First-principles data

1. CsTlSnCl6 (F-43m): PET-OMAD-S (machine-learned potential) volume 28.7 Å³/atom
2. Bi2Sb2SSe5 (C2/m): PET-MAD-S 1.6+D3(BJ) (machine-learned potential) volume 27.4 Å³/atom
3. Al3GaN4 (P-43m): DFT-PBEsol volume 10.7 Å³/atom
4. Hf2MnAs2 (Cm): DFT (r2SCAN) (remark: doubtful) volume 18.1 Å³/atom
5. Nb2CN (Imm2): PET-OMAD-S (machine-learned potential) volume 10.7 Å³/atom
6. Ag5PdSn2 (Pmm2): DFT (LDA) volume 17.1 Å³/atom
7. Cu3AgBr4 (P-43m): PET-MAD-S 1.6+D3(BJ) (machine-learned potential) volume 23.8 Å³/atom
8. GeSeS (I212121): DFT-PBEsol volume 25.1 Å³/atom
9. niobium pentoxide (P21/m): optB88-vdW volume 12.8 Å³/atom; vs lab value: Nb2O5 (C2/c): volume = 11.91 Å³/atom (diffraction)
10. Cs2SnI4Cl2 (I4/mmm): PET-OMat-S (machine-learned potential) volume 44.9 Å³/atom
11. TaWSi4 (Cmmm): MACE-MPA-0 (machine-learned potential) volume 13.9 Å³/atom
12. Si3Ge2C3 (Fmm2): PET-OMAD-S (machine-learned potential) volume 13.2 Å³/atom
13. LaIrSi3 (I4mm): DFT-PBE volume 18.3 Å³/atom; vs lab value: volume = 18.04 Å³/atom (diffraction)
14. PrRu3C2 (P6/mmm): DFT-PBE volume 12.7 Å³/atom
15. Mg2CdZnO4 (P3m1): DFT-PBEsol volume 12.9 Å³/atom
16. SnWO5 (Pmc21): DFT-PBEsol volume 16.0 Å³/atom
17. Si8Ge3C (Pm): PET-MAD-S 1.6 (machine-learned potential) volume 18.4 Å³/atom
18. Y4S3O3 (Pnc2): DFT (r2SCAN) volume 20.9 Å³/atom
19. Ge3Si (Pmn21): GFN1-xTB (tight binding) volume 23.7 Å³/atom
20. Zn3HgS4 (P-43m): PET-OMat-S (machine-learned potential) volume 21.7 Å³/atom
21. ilmenite-type cobalt titanate: DFT (r2SCAN) volume 10.2 Å³/atom; vs lab value: volume = 10.27 Å³/atom (diffraction)
22. GeSi3 (R3m): DFT-PBEsol volume 20.6 Å³/atom
23. low quartz (silica): DFT (r2SCAN) volume 12.6 Å³/atom; vs lab value: volume = 12.56 Å³/atom (diffraction)
24. Nb2Mo3 (C2/m): PET-MAD-S 1.6 (machine-learned potential) volume 16.6 Å³/atom
25. ScIn2GaAl2N6 (Cm): DFT (r2SCAN) volume 12.9 Å³/atom
26. Ni2GaAs (Pmn21): PET-OMat-S (machine-learned potential) volume 13.7 Å³/atom
27. rhodium: PBEsol+D3(BJ)-ATM volume 13.3 Å³/atom; vs lab value: volume = 13.75 Å³/atom (diffraction)
28. SnGeTe2 (Cm): CHGNet 0.3.0 (machine-learned potential) volume 30.4 Å³/atom
29. hcp technetium: PET-OMat-S (machine-learned potential) volume 14.4 Å³/atom; vs lab value: volume = 14.30 Å³/atom (diffraction)
30. Mg3CdO4 (P-43m): MACE-MPA-0 (machine-learned potential) volume 13.3 Å³/atom
31. HfNbAlC (P-3m1): DFT-PBE volume 15.7 Å³/atom
32. Ge2Sb4Se3Te5 (Cm): rev-vdW-DF2 volume 29.1 Å³/atom